SG4 predicts that Rb2SeBr4 (I4/mmm, tetragonal) has a bulk modulus of 8 GPa.

DFT-LDA predicts that NbV2Mn3Al6 (Imm2) has an energy of mixing from VMnAl2 and NbMnAl2 in the F-43m structure of 5.232 meV/atom.

r2SCAN meta-GGA predicts that ZnCd5Te6 (R3) (remark: doubtful) has a static permittivity of 10.4.

DFT (PBEsol) gives CdHgZn2Se4 (P3m1) (remark: without LO-TO splitting) a top optical phonon of 224 cm-1.

optPBE-vdW predicts that Y2PdAg (P4/mmm) has a density of states within about 0.2 eV of the Fermi level of 0.804 states/eV per atom, a shear modulus (Hill average) of 29.07 GPa, a Young's modulus (Hill average) of 77.48 GPa, an elastic constant C11 of 117.8 GPa, an elastic constant C12 of 57.09 GPa and an elastic constant C13 of 60.47 GPa.

DFT (PBEsol) predicts that ordered Hf0.5Ti0.5RuO4 (Cmm2, orthorhombic) has an energy of formation of -2.17 eV/atom.

r2SCAN meta-GGA gives Mg3Zn3S2Se4 (Cm, monoclinic) a calculated smallest direct gap of 2.570 eV.

mBJ gives YScV2O8 (I-4) a mean electron mass of 2.65 m_e.

r2SCAN meta-GGA predicts that HInO2 (R3m, rhombohedral) has a volume of 11.1 Å³/atom. Experiment gives HInO2 (Pmn21) a volume of 9.80 Å³/atom (diffraction).

optB88-vdW gives tungsten mononitride (P63mc, hexagonal) a calculated band gap of 0.00 eV.

HSE06 hybrid DFT gives VPd2Al (Fm-3m, cubic) (remark: not the ground state) an energy of formation of -0.76 eV/atom.

Stillinger-Weber (force field) gives Zn3Se2Te (P3m1, trigonal) a bulk modulus of 77 GPa.